DFT results

DFT-PBE gives dititanium nitride (Ti2N) in P-3m1 (in the Ti2O lattice) a density of states within about 0.2 eV of the Fermi level of 1.049 states/eV per atom and a mean Fermi velocity of 2.145 10⁵ m/s. LAK predicts that CoPt2PdSi4 in Pm has a density of states within about 0.2 eV of the Fermi level of 0.266 states/eV per atom. SCAN predicts that B6 Mo2 Ta1 in P6/mmm (strained +4.5% in shear between [11-20] and [1-100]) has a density of states within about 0.2 eV of the Fermi level of 0.439 states/eV per atom. DFT-r2SCAN predicts that hcp osmium (pressurized to 2.5 GPa) has a density of states within about 0.2 eV of the Fermi level of 0.560 states/eV per atom and a mean Fermi velocity of 8.324 10⁵ m/s. BLYP gives TaNb3C2N2 in Pmm2 (+1% biaxial strain in the (001) plane) a density of states within about 0.2 eV of the Fermi level of 0.597 states/eV per atom, an energy relative to the unstrained cell of 4.568 meV/atom and a mean in-plane stress, positive in tension of 6.063 GPa. PW91 predicts that Ta1 Ti1 in P4/mmm has a density of states within about 0.2 eV of the Fermi level of 1.564 states/eV per atom. DFT (LDA) gives MnSiSb2 in P3m1 (-1.5% biaxial strain in the (0001) plane) a density of states within about 0.2 eV of the Fermi level of 0.603 states/eV per atom, a mean Fermi velocity of 3.273 10⁵ m/s, a spin polarisation near the Fermi level of -49.76 %, a largest spin moment on one atom of 3.012 μB, an energy relative to the unstrained cell of 2.490 meV/atom and a mean in-plane stress, positive in tension of -1.015 GPa. r2SCAN+rVV10 gives Ba2 Ce1 S6 W1 in P4/mmm (remark: doubtful) a density of states within about 0.2 eV of the Fermi level of 0.464 states/eV per atom. WC gives ordered Hf0.75Ti0.25N in Pm-3m a density of states within about 0.2 eV of the Fermi level of 0.360 states/eV per atom. DFT (LDA) gives FeCoPt2 in Cmmm a density of states within about 0.2 eV of the Fermi level of 1.002 states/eV per atom, a mean Fermi velocity of 3.157 10⁵ m/s, a spin polarisation near the Fermi level of -59.38 % and a largest spin moment on one atom of 2.952 μB. PW91 gives Al4 Au1 Cu1 in I422 (+2% uniaxial strain parallel to [001]) a density of states within about 0.2 eV of the Fermi level of 0.350 states/eV per atom. RPBE gives Cu3 Pb1 in P-6m2 (in the Cu3Ge lattice) a density of states within about 0.2 eV of the Fermi level of 0.282 states/eV per atom and a mean Fermi velocity of 10.60 10⁵ m/s. DFT-PBE predicts that N2 Ta1 V1 in P4/mmm (pressurized to 10 GPa) has a density of states within about 0.2 eV of the Fermi level of 0.727 states/eV per atom and a mean Fermi velocity of 4.905 10⁵ m/s. r2SCAN+rVV10 gives Mo1 Se3 Te1 Zr1 in P3m1 (-2.4% equibiaxial strain in (0001)) a density of states within about 0.2 eV of the Fermi level of 0.448 states/eV per atom, an energy relative to the unstrained cell of 10.96 meV/atom and a mean in-plane stress, positive in tension of -2.871 GPa. MS2 gives rhombohedral BFO in R3c (remark: not the ground state) a density of states within about 0.2 eV of the Fermi level of 0.599 states/eV per atom, a spin polarisation near the Fermi level of -99.99 % and a largest spin moment on one atom of 0.778 μB. Experimentally, it has an ordered moment of 3.9 μB (for Fe, give or take 0.2, including the spin that spreads onto neighbouring oxygen, at 5 K, by inelastic neutron scattering, on a single crystal). DFT-PBE gives Ag2 Au1 Pd1 in Pmm2 (-1% equibiaxial strain in (001)) (remark: doubtful: the k-mesh, or the interpolation on it, may be too coarse) a density of states within about 0.2 eV of the Fermi level of 0.303 states/eV per atom and a mean Fermi velocity of 9.298 10⁵ m/s. rev-vdW-DF2 predicts that Pd2GeSi in P21 (+1.6% biaxial strain in the (001) plane) has a density of states within about 0.2 eV of the Fermi level of 0.311 states/eV per atom. DFT-PBEsol predicts that Al2 Bi2 Li3 in C2/m (in the Li3Al2Sb2 lattice) has a density of states within about 0.2 eV of the Fermi level of 0.265 states/eV per atom. SCAN predicts that O6 Pb1 Ru2 Sr1 in Amm2 has a density of states within about 0.2 eV of the Fermi level of 0.507 states/eV per atom. DFT-PBEsol predicts that In1 Ti1 in P4/mmm (+1.5% uniaxial strain parallel to [100]) has a density of states within about 0.2 eV of the Fermi level of 0.789 states/eV per atom, a mean Fermi velocity of 3.721 10⁵ m/s, an energy relative to the unstrained cell of 1.539 meV/atom and a uniaxial stress, positive in tension of 2.229 GPa. DFT-PBE predicts that CdCrSe2 in R3m (+2% uniaxial strain along [11-20], other dimensions held) has a density of states within about 0.2 eV of the Fermi level of 0.533 states/eV per atom, a mean Fermi velocity of 2.970 10⁵ m/s, a spin polarisation near the Fermi level of 100 % and a largest spin moment on one atom of 3.981 μB. DFT (LDA) gives epsilon-Ag3Sn (ε = +1.6% along [001], all other strain components zero) a density of states within about 0.2 eV of the Fermi level of 0.279 states/eV per atom, an energy relative to the unstrained cell of 2.100 meV/atom and a uniaxial stress, positive in tension of 2.214 GPa. DFT-PBEsol gives Mo1 Ni1 Si1 in F-43m a density of states within about 0.2 eV of the Fermi level of 1.074 states/eV per atom, a mean Fermi velocity of 2.079 10⁵ m/s, a spin polarisation near the Fermi level of 19.01 % and a largest spin moment on one atom of 0.903 μB. WC gives Zr2Al in I4/mcm a density of states within about 0.2 eV of the Fermi level of 1.128 states/eV per atom. DFT-PBEsol predicts that Pt3Cd3In2 in Pmm2 (on the lattice of Pt3Cd3Ge2) has a density of states within about 0.2 eV of the Fermi level of 0.310 states/eV per atom. DFT (LDA) gives B20 manganese monosilicide (-0.8% uniaxial strain parallel to [111]) a density of states within about 0.2 eV of the Fermi level of 0.664 states/eV per atom, a spin polarisation near the Fermi level of -40.70 % and a largest spin moment on one atom of 1.042 μB. Experimentally, unstrained MnSi (cubic B20, P213) has an ordered moment of 0.4 μB (for Mn, helimagnetic ordered state). DFT (LDA) gives zirconium diselenide (ZrSe2) in P-3m1 (pressurized to 3 GPa) a density of states within about 0.2 eV of the Fermi level of 0.107 states/eV per atom. DFT-PBE predicts that C1 Cr1 N2 Ti2 in P3m1 (in the Ti2HfCN2 lattice) (remark: doubtful) has a density of states within about 0.2 eV of the Fermi level of 0.305 states/eV per atom and a spin polarisation near the Fermi level of -42.19 %. PW91 gives tetragonal rutile vanadium dioxide a density of states within about 0.2 eV of the Fermi level of 0.485 states/eV per atom, a spin polarisation near the Fermi level of 91.47 % and a largest spin moment on one atom of 0.912 μB. DFT-PBEsol gives Ge1 Pb3 Sn2 in Imm2 (+4.5% equibiaxial strain in (010)) a density of states within about 0.2 eV of the Fermi level of 0.250 states/eV per atom, an energy relative to the unstrained cell of 27.87 meV/atom and a mean in-plane stress, positive in tension of 2.593 GPa. DFT-PBE gives Bi2 Ni3 Sn2 in C2/m (-3% equibiaxial strain in (010)) (remark: doubtful: the k-mesh, or the interpolation on it, may be too coarse) a density of states within about 0.2 eV of the Fermi level of 0.437 states/eV per atom. TPSS gives antiperovskite MgCo3C in Pm-3m a density of states within about 0.2 eV of the Fermi level of 0.484 states/eV per atom, a spin polarisation near the Fermi level of -55.78 % and a largest spin moment on one atom of 0.411 μB.